First-principles data

| crystal | symmetry | system | method | result | lab value |
|---|---|---|---|---|---|
| intermetallic MgSc₄PtCu₂ | R3̄m | - | r2SCAN | unit cell dimension a 4.695 Å; lattice parameter c 23.29 Å | - |
| Ge₂TeS₂ | Cc | - | r2SCAN | unit cell dimension a 9.317 Å; unit-cell edge length b 14.85 Å; lattice parameter c 6.810 Å | - |
| AuAsTe₄ | C2/m | - | r2SCAN | unit cell dimension a 12.77 Å; unit-cell edge length b 4.236 Å; lattice parameter c 7.196 Å; D_calc 8.025 g/cm3; average nearest-neighbor distance 2.863 Å; lattice angle β of the conventional cell 123.7 degrees | - |
| DyPd2In | Fm-3m | - | PBEsol | unit cell dimension a 6.693 Å; D_calc 10.86 g/cm3; average nearest-neighbor distance 2.898 Å; separation of the closest pair of atoms 2.898 Å | a = 6.72 Å |
| VOF2 | P1 | Sc substituting for V (site 4 of 4), 1 in 12 | r2SCAN | unit cell dimension a 5.125 Å; unit-cell edge length b 5.145 Å; lattice parameter c 9.194 Å; mean dopant-site bond length (CN = 6) 2.021 Å; volumetric strain based on volume per atom 1.304 % | - |
| TbVO4 | I41/amd | - | PBEsol | unit cell dimension a 7.139 Å; lattice parameter c 6.252 Å; D_calc 5.708 g/cm3; average nearest-neighbor distance 1.808 Å; separation of the closest pair of atoms 1.709 Å | a = 7.177, c = 6.326 Å (powder) |
| indium aluminum phosphide (In₂Al₃P₅) | Cm | Cd atom occupying an Al lattice site (Cd_{Al}) (site 2 of 3), 1 in 9 | r2SCAN | unit cell dimension a 13.29 Å; unit-cell edge length b 4.004 Å; lattice parameter c 9.793 Å; mean dopant-site bond length (CN = 4) 2.546 Å; volumetric strain based on volume per atom 1.365 % | - |
| lanthanum gallium oxide (La₃GaO) | R3̄m | N atom occupying an O lattice site (N_{O}), 1 in 7 | r2SCAN | unit cell dimension a 7.092 Å; lattice parameter c 8.694 Å; mean dopant-site bond length (CN = 6) 2.490 Å; volumetric strain based on volume per atom 0.505 % | - |